Within PBE+D3(BJ), Hf1 S1 Se1 (space group P3m1, #156) (-1.5% uniaxial strain along [1-100]) is found to have a calculated lowest direct band-gap energy E_dir of 1.423 eV.
Within HSE06@PBE, a free-standing 2D crystal of zinc(II) oxide (ZnO) is found to have a calculated lowest direct band-gap energy E_dir of 4.970 eV.
Within revTPSS, Cs1 O3 Pd2 (space group R-3m, #166) is found to have a calculated lowest direct band-gap energy E_dir of 0.797 eV.
Within LDA, rock salt indium(III) nitride (space group Fm-3m, #225) (-0.75% biaxial strain in the (001) plane) is found to have a calculated lowest direct band-gap energy E_dir of 1.179 eV. In the lab, unstrained InN (P63mc) shows a band gap of 0.7 eV (300 K, direct).
Within GW (G0W0 from PBE), ordered Sc0.5Al0.5N (space group P-4m2, #115) is found to have a calculated lowest direct band-gap energy E_dir of 4.163 eV.
Within PBE, SrAl2HfO6 (space group P4/mmm) is found to have a calculated lowest direct band-gap energy E_dir of 2.812 eV.
Pb1 S1 Se1 Sn1 (space group Pm, #6) (-2% biaxial strain in the (001) plane) was studied in B3PW91, where its calculated lowest direct band-gap energy E_dir equals 1.699 eV.
Within HSE03, a sheet of SnGePCl is found to have a calculated lowest direct band-gap energy E_dir of 1.634 eV.
ordered SnSe1.25S0.75 (space group Cm, #8) (-1% biaxial strain in the (010) plane) was studied in HSE06@PBE, where its calculated lowest direct band-gap energy E_dir equals 1.147 eV.
Within PBE+D3(BJ), selenium (Se) (space group P3_121, #152) is found to have a calculated lowest direct band-gap energy E_dir of 0.504 eV. Experimentally, Se (P3121) has a smallest direct gap of 1.95 eV (at an unstated temperature).
A sheet of As2Se3 (-0.8% uniaxial strain along a shortest lattice vector) was studied in HSE06@PBE, where its calculated lowest direct band-gap energy E_dir equals 2.375 eV.
ordered MoS0.5Te1.5 (space group P-3m1, #164) (-1.5% biaxial strain in the (0001) plane) was studied in LDA (remark: doubtful: the gap is so narrow that the bands may be crossed or inverted), where its calculated lowest direct band-gap energy E_dir equals 0.119 eV.
Au1 Sc1 Se2 (space group P3m1, #156) was studied in PBE (remark: doubtful: the gap is so narrow that the bands may be crossed or inverted), where its calculated lowest direct band-gap energy E_dir equals 0.021 eV.
lonsdaleite (C) (space group P63/mmc) (-1.5% biaxial strain in the (10-10) plane) was studied in PBE, where its calculated lowest direct band-gap energy E_dir equals 4.720 eV. As measured, unstrained C (diamond, Fd-3m) has a smallest direct gap of 7.3 eV (298 K).
Within HSE06@PBE, boron arsenide (BAs) (space group P-6m2, #187) is found to have a calculated lowest direct band-gap energy E_dir of 1.091 eV. Experiment gives BAs (zinc blende, F-43m) a smallest direct gap of 4.12 eV (300 K, spectroscopic ellipsometry).
Within HSE06@PBE, cubic Ba2BiTaO6 is found to have a calculated lowest direct band-gap energy E_dir of 3.785 eV. When Ba2BiTaO6 (R-3) is measured, the band gap is 3.2 eV (film, 40 nm, optical absorption).
Hf1 O5 W1 (space group I4mm, #107) (at 4 GPa) was studied in HSE06@PBE, where its calculated lowest direct band-gap energy E_dir equals 3.369 eV.
Within PBE, ordered Si0.75Sn0.25 (space group P-4m2, #115) is found to have a calculated lowest direct band-gap energy E_dir of 0.497 eV.
HgMgSeTe (space group R3m) (+4.5% shear strain between [11-20] and [0001]) was studied in PBE0@PBE, where its calculated lowest direct band-gap energy E_dir equals 1.640 eV.
Within LDA, β-hafnium nitride chloride (+1.5% biaxial strain in the (0001) plane, other dimensions held) is found to have a calculated lowest direct band-gap energy E_dir of 2.338 eV. In experiments on unstrained HfNCl (R-3m), the smallest direct gap is 4.0 eV (powder, optical spectroscopy).
wurtzite InP (space group P63mc) (+3.6% uniaxial strain along [0001], other dimensions held) was studied in LDA, where its calculated lowest direct band-gap energy E_dir equals 0.235 eV. Measurements on InP (P63mc) find a band gap of 1.42 eV (nanostructure, 300 K, photoluminescence).
RbLiTa2O6 (space group R32) was studied in HSE06@PBE, where its calculated lowest direct band-gap energy E_dir equals 4.164 eV.
A sheet of SnGeSeTe was studied in HSE06@PBE, where its calculated lowest direct band-gap energy E_dir equals 1.212 eV.
Cs1 Cu1 H2 O2 (space group C2, #5) was studied in PBEsol+D3, where its calculated lowest direct band-gap energy E_dir equals 2.490 eV.
Within WC, N8 Si5 Zr1 (space group Pm, #6) (-2.4% biaxial strain in the (100) plane) is found to have a calculated lowest direct band-gap energy E_dir of 2.442 eV.
Within GW (G0W0 from PBE), SnSiC2 (space group P63mc) (+4.5% shear strain between [1-100] and [0001]) is found to have a calculated lowest direct band-gap energy E_dir of 2.811 eV.
titania (TiO2) (space group P3_221, #154) was studied in GW (G0W0 from PBE), where its calculated lowest direct band-gap energy E_dir equals 5.702 eV. Experiment gives TiO2 (anatase, I41/amd) a smallest direct gap of 3.5 eV.
Within HSE06@PBE, antifluorite Rb2Se (space group Fm-3m) (at 2 GPa) is found to have a calculated lowest direct band-gap energy E_dir of 3.296 eV.
Within SCAN, ordered W0.5Mo0.5Te2 (space group P-6m2, #187) is found to have a calculated lowest direct band-gap energy E_dir of 0.983 eV.
tetragonal hafnia was studied in GW (G0W0 from LDA), where its calculated lowest direct band-gap energy E_dir equals 6.591 eV. Experimentally, HfO2 (phase not stated) has a smallest direct gap of 5.9 eV.
Within WC, ordered Sc0.8Al0.2N (space group R-3m, #166) (+2.4% uniaxial strain along [0001], other dimensions held) is found to have a calculated lowest direct band-gap energy E_dir of 1.168 eV.
ordered ZnS0.25Se0.75 (space group P3m1, #156) was studied in PBEsol, where its calculated lowest direct band-gap energy E_dir equals 1.346 eV.